First-principles data

Within PBEsol, a neutral Ni vacancy in MgYNiCu (space group F-43m) (32-atom cell) is found to have a density of states within about 0.4 eV of the Fermi level of 0.661 states/eV per atom.
V_Se[0] (site 2 of 3) in Ta2Mo2S5Se3 (space group P3m1, trigonal) (simulation box of 48 atoms) was studied in r²SCAN+D3(BJ) (remark: doubtful: the cells may differ in a second way, such as a distortion that only some of them made, so their differences needn't come from the stated change), where its density of states within about 0.4 eV of the Fermi level equals 0.393 states/eV per atom.
Si substituting for As (next to 1 Al and 3 Ga) in Ga2Al4N3As3 (space group P3m1) (1 in 9) was studied in PET-MAD-S 1.6 (machine-learned potential), where its substitution energy equals 1.11 eV.
Al_Ga[0] in GaAl5N6 (space group P3m1, trigonal) (48-atom supercell, referenced to the pure elements) was studied in LDA (remark: doubtful: it includes the strain energy of another functional's geometry), where its formation energy equals -1.88 eV.
Within PBEsol, a (110) slab of Cs2KIrF6 (space group Fm-3m, cubic) (12.8 Å slab) is found to have an electron affinity of 1.72 eV.
Within r²SCAN-L, LaCo2BP (space group I4mm, tetragonal) is found to have a density of states within about 0.4 eV of the Fermi level of 0.614 states/eV per atom.
The (010) surface of Na4TlI5 (space group Immm) (13.2 Å film) was studied in PBEsol+D3, where its electron affinity equals 2.03 eV.
V_Se[0] (site 2 of 7) in WMo3SSe7 (space group P3m1, trigonal) (36-atom supercell, referenced to the pure elements) was studied in HSE06 (remark: doubtful: it includes the strain energy of another functional's geometry), where its formation energy equals 3.12 eV.
A (001) slab of ScGa2AlO6 (space group C2/c, monoclinic) (5.2 Å slab) was studied in HISS, where its ionization energy equals 8.77 eV.
Within PBEsol, Zr6NbBi (space group Amm2, orthorhombic) is found to have a calculated band gap of 0.00 eV.
Within r²SCAN+SOC, the (110) surface of Ba2SrGa (space group P4/mmm) (14.5 Å film) is found to have a surface energy of 0.41 J/m2.
Al_Mg[0] in Mg3Al2Se6 (space group R3, rhombohedral) (simulation box of 33 atoms) was studied in WC (remark: doubtful: the moment doesn't fit the electron count, so bands are partly filled on this k-mesh), where its net spin moment of the cell equals 0.778 μB and its largest spin moment on one atom equals 0.111 μB.
Na5AuBr4 (space group C2/m, monoclinic) was studied in PET-MAD-S 1.6 (machine-learned potential), where its volume equals 26.3 Å³/atom.
Sn3Ge2Si7 (space group Cm, monoclinic) was studied in HSE06, where its density of states within about 0.4 eV of the Fermi level equals 0.039 states/eV per atom.
Within MGGAC, a neutral Sr vacancy in SrGeSe3 (space group C2/m) (30-atom cell) is found to have a net spin moment of the cell of 1.989 μB and a largest spin moment on one atom of 0.216 μB.
Within PBEsol, Ga_Si in beta-Mg2SiO4 (sublattice concentration 1/4) is found to have a substitution energy of 5.00 eV.
Within r2SCAN, Ni_i[0] in Zr3Ti4NiSi8 (space group Pm, monoclinic) (32-atom supercell, referenced to the pure elements) is found to have a formation energy of -0.51 eV.
Within HSE06, a (001) slab of SrV2O6 (space group C2/c, monoclinic) (5.6 Å slab) (remark: doubtful: it includes the strain energy of another functional's geometry) is found to have a surface energy of 0.36 J/m2.
Within r2SCAN, a (10-10) slab of MnFeAs (space group P-62m, hexagonal) (16.1 Å slab) is found to have a density of states within about 0.2 eV of the Fermi level of 0.366 states/eV per atom, a spin polarisation near the Fermi level of 30.87 % and a largest spin moment on one atom of 3.753 μB.
Within mBEEF, ordered Si0.5Ge0.5 (space group P21, monoclinic) (remark: doubtful: it includes the strain energy of another functional's geometry) is found to have a formation energy of 0.24 eV/atom.
Within AM05, W substituting for Sn in Sn2TiO4 (space group P42/mbc) (1 in 8) (remark: doubtful: the moment doesn't fit the electron count, so bands are partly filled on this k-mesh) is found to have a net spin moment of the cell of 0.653 μB and a largest spin moment on one atom of 0.149 μB.
A (110) slab of AgInSn2 (space group P4/mmm, tetragonal) (11.7 Å slab) was studied in PBEsol, where its surface energy equals 0.50 J/m2.
Within r2SCAN, HfTi4N (space group P-1, triclinic) is found to have a lattice constant a of 5.217 Å, a lattice constant b of 5.683 Å and a lattice constant c of 7.127 Å.
Within PBEsol, SmTl (space group Pm-3m, cubic) is found to have a volume of 29.1 Å³/atom. As measured, it has a volume of 28.09 Å³/atom (diffraction).
Within r2SCAN, a neutral Te vacancy (next to 2 Be and 2 Cd) in BeCd4Te5 (space group Imm2) (30-atom cell) is found to have a mean outward shift of the defect site's first shell of neighbours of -0.001 Å and a largest shift of a host atom of 0.745 Å.
Within r²SCAN+rVV10, Ca_Tl (4-fold site) in Tl4ZrS4 (space group C2/m, monoclinic) (sublattice concentration 1/12) is found to have a substitution energy of -1.86 eV.
Mo12Sn3Pb (space group Fm-3, cubic) was studied in PBEsol+DMFT, where its largest lasting moment of a d shell in the paramagnet equals 0.074 μB, its largest instantaneous moment of a d shell equals 1.772 μB and its mass enhancement of the quasiparticles equals 1.124.
As substituting for In in L12 Pt3In (space group Pm-3m) (25% As) was studied in HSE06, where its density of states within about 0.4 eV of the Fermi level equals 0.453 states/eV per atom.
V_Te[0] (next to 3 Mg and 1 Zn) in MgCdZn2Te4 (space group R3m, rhombohedral) (simulation box of 32 atoms) was studied in HISS, where its calculated widest gap near the Fermi level equals 1.721 eV and its calculated gap between filled and empty levels equals 1.721 eV.
A neutral N vacancy (site 2 of 4) in Zr8N7 (space group C2/m) (30-atom cell, Zr-rich) was studied in r2SCAN, where its formation energy equals -0.24 eV.
Within HSE06, a (11-20) slab of Co2Pd3Ni (space group P3m1, trigonal) (5.3 Å slab) is found to have a work function of 4.67 eV.
Within HSE06, the (010) surface of Ca3Pt4Ga2 (space group C2/m) (6.4 Å film) is found to have a work function of 3.70 eV.